Computed values

When the (0001) surface of C40 TaSi2 (P6222) (11.0 Å film) is calculated with DFT (r2SCAN) (remark: doubtful: it includes the strain energy of another functional's geometry), the γ_surf is 2.52 J m⁻². When Al3InSb3As (R3m) is calculated with DFT (r2SCAN) (remark: doubtful: it includes the strain energy of another functional's geometry), the formation energy referenced to the P-43m phases of In4Sb3As and Al4Sb3As is 7.429 meV atom⁻¹. When a (010)-oriented surface of In2Sn (C2/m) (6.7 Å film) is calculated with PET-MAD-S 1.6 (machine-learned potential), the γ_surf is 0.33 J m⁻². When a neutral In vacancy (site 5 of 5) in In5P2As3 (Cm) (30-atom cell) is calculated with DFT (PBEsol), the largest single-site spin moment (m_max) is 0.121 Bohr magnetons. We ran DFT (PBE) on a (0001)-oriented surface of Mg3Au (P-3c1) (12.9 Å film) and found that its DOS within ~0.2 eV of E_F is 0.334 states/eV per atom. As measured, bulk Rh2S3 (Pbcn) has a band gap of 0.8 eV (300 K, thermal activation). We ran HSEsol on a (0001)-oriented surface of Rh2S3 (R-3c) (5.3 Å film) (remark: doubtful: the step to a band edge, which was taken from another method's bands, may not hold here) and found that its theoretical lowest direct bandgap is 0.790 eV. When a (111)-cut slab of Fe (about 8 Å thick, with Mn for the outermost Fe) is calculated with PW91, the DOS within ~0.2 eV of E_F is 1.384 states/eV per atom, the spin polarization around the Fermi energy is -11.45 % and the largest single-site spin moment (m_max) is 3.755 Bohr magnetons. We ran DFT (PBE) on a neutral gallium antisite on the indium site in Ga2AlInO6 (R3) (40-atom cell) and found that its mean radial displacement of the defect's first coordination shell (positive outward) is -0.109 Å and its largest displacement magnitude among host-lattice atoms is 0.151 Å. We ran DFT (PBE) on arsenic incorporated on the silicon sublattice (site 6 of 6) in CSi3 (P3m1) (1 in 24) and found that its substitution energy is 0.49 eV. When a (110)-oriented surface of Fe2CoNi (P4/mmm) (8.1 Å film) is calculated with DFT (PBEsol), the mean nearest-neighbor separation is 2.375 Å, the z_max − z_min of the slab's atomic positions is 6.282 Å and the minimum distance between any two atoms is 2.352 Å. When a (11-20)-oriented surface of Al2CS (R-3m) (8.0 Å film) is calculated with DFT (PBEsol) (remark: doubtful), the DOS within ~0.2 eV of E_F is 0.074 states/eV per atom. We ran revTPSS on a (001)-oriented surface of LiAlO2 (P41212) (4.7 Å film) and found that its ionization potential (IP) is 6.06 eV. We ran DFT (PBE) on GaAlAsSb (R3m) and found that its lattice parameter a is 4.223 Å, its c lattice constant is 20.75 Å, its volumetric mass density is 4.561 g/cm³, its mean nearest-neighbor separation is 2.543 Å and its minimum distance between any two atoms is 2.497 Å. When the (010) surface of RuVO4 (Cmmm) (9.9 Å film) is calculated with DFT (PBEsol), the WF is 6.37 eV. Measurements on VSe2 (P-3m1) find a work function of 5 eV (film, 1 layer, 300 K, synchrotron photoemission). When a 2D sheet of VSe2 (P-3m1) (1 layer) is calculated with PBE+D3(BJ), the WF is 4.97 eV. We ran DFT-LDA on a 2D sheet of GeBi2Te4 (R-3m) (2 layers) and found that its ionization potential (IP) is 5.15 eV.